Computed values

Within r2SCAN, BaAcPuO6 (space group P-31c) is found to have a site moments (Pu) of 1.17 μB and a site moments (O) of -0.06 μB.
Within r2SCAN+U, CsTlNpBr₆ (space group No. 163) is found to have a site moments (Np) of 2.99 μB.
Within r2SCAN+U, CuZn₃W₄O₁₆ (space group No. 3) is found to have a site moments (Cu) of 0.76 μB.
Within r2SCAN+U, CdSnVF₆ (space group No. 163) is found to have a site moments (V) of 2.29 μB.
HfZr₃Co₄ (space group No. 47) was studied in r2SCAN, where its site moments (Hf) equals -0.20 μB.
NiRhO₄ (space group No. 109) was studied in r2SCAN+U, where its site moments (Ni) equals 1.15 μB and its site moments (Rh) equals -0.08 μB.
Cs₂CuMnCl₆ (space group No. 129) was studied in r2SCAN+U+rVV10, where its site moments (Cu) equals -0.49 μB and its site moments (Mn) equals 4.30 μB.
Within r2SCAN, Ni3Cu2Al (space group P-3m1) is found to have a site moments (Ni) of 0.22 μB.
Within r2SCAN, SrIrF6 (space group Fm-3m) is found to have a site moments (Ir) of 0.52 μB.
Within r2SCAN+U+rVV10, TlBa₂MnCl₈ (space group No. 2) is found to have a site moments (Mn) of 3.78 μB.
CrVSe₃ (space group No. 148) was studied in r2SCAN, where its site moments (Cr) equals 3.00 μB, its site moments (V) equals 1.89 μB and its site moments (Se) equals -0.14 μB.
Fe₆Co₅Ir (space group No. 71) was studied in r2SCAN, where its site moments (Ir) equals 0.87 μB.
SrNiRuP₂ (space group No. 119) was studied in r2SCAN, where its site moments (Ni) equals 0.28 μB and its site moments (Ru) equals 0.19 μB.
Within r2SCAN, NiIrGe (space group Pnma) is found to have a site moments (Ni) of 0.28 μB and a site moments (Ir) of 0.09 μB.
Within r2SCAN, CsTc(PO₄)₂ (space group No. 148) is found to have a site moments (Tc) of 1.19 μB.
Ti₆Zn₂CN (space group No. 225) was studied in r2SCAN, where its site moments (Ti) equals 0.06 μB.
Within r2SCAN, Tl₂Pb₂OsO₆ (space group No. 12) is found to have a site moments (Os) of 0.94 μB.
Within r2SCAN, Y4ZnTe (space group Pnma) is found to have a site moments (Zn) of 0.05 μB.
FeTa₃(PO₄)₆ (space group No. 146) was studied in r2SCAN+U, where its site moments (Fe) equals 4.11 μB.
Within r2SCAN, Ti₃Ni₂RhGa₃ (space group No. 189) is found to have a site moments (Ti) of 0.27 μB, a site moments (Ni) of 0.22 μB and a site moments (Rh) of 0.04 μB.
Within r2SCAN, EuRhTeO₆ (space group No. 163) is found to have a site moments (Eu) of 6.15 μB, a site moments (Rh) of -0.13 μB and a site moments (O) of -0.03 μB.
Within r2SCAN+U, K₂InPuBr₆ (space group No. 14) is found to have a site moments (Pu) of 4.81 μB.
V₅CrRu₂ (space group No. 139) was studied in r2SCAN, where its site moments (Cr) equals 1.06 μB and its site moments (Ru) equals 0.20 μB.
Within r2SCAN, La₃NiSn₂ (space group No. 62) is found to have a site moments (Ni) of -0.04 μB.
Fe2CrTi3(PO4)6 (space group P1) was studied in r2SCAN+U, where its site moments (Cr) equals -2.40 μB.
Na₃PaCl₇ (space group No. 8) was studied in r2SCAN+rVV10, where its site moments (Pa) equals 0.92 μB.
Within r2SCAN+U, Cs₂AgCeBr₆ (space group No. 225) is found to have a site moments (Ce) of 1.01 μB.
Within r2SCAN, SrCrIn₅ (space group No. 123) is found to have a site moments (Sr) of -0.04 μB and a site moments (Cr) of 3.63 μB.
CrPSe₃ (space group No. 62) was studied in r2SCAN+rVV10, where its site moments (Cr) equals 2.90 μB and its site moments (P) equals 0.04 μB. Experimentally, CrPSe3 (C2/m) has an ordered moment of 3.2 μB (for Cr, 25 K, neutron powder diffraction).
TaCoNiIr (space group Pmmm) was studied in r2SCAN, where its site moments (Ta) equals -0.17 μB, its site moments (Co) equals 1.03 μB, its site moments (Ni) equals 0.16 μB and its site moments (Ir) equals 0.09 μB.
ScIr2Ga2 (space group P4/mbm) was studied in r2SCAN, where its site moments (Sc) equals 0.21 μB.
Within r2SCAN+rVV10, Cs₂MgU₂Te₆ (space group No. 12) is found to have a site moments (U) of 2.22 μB.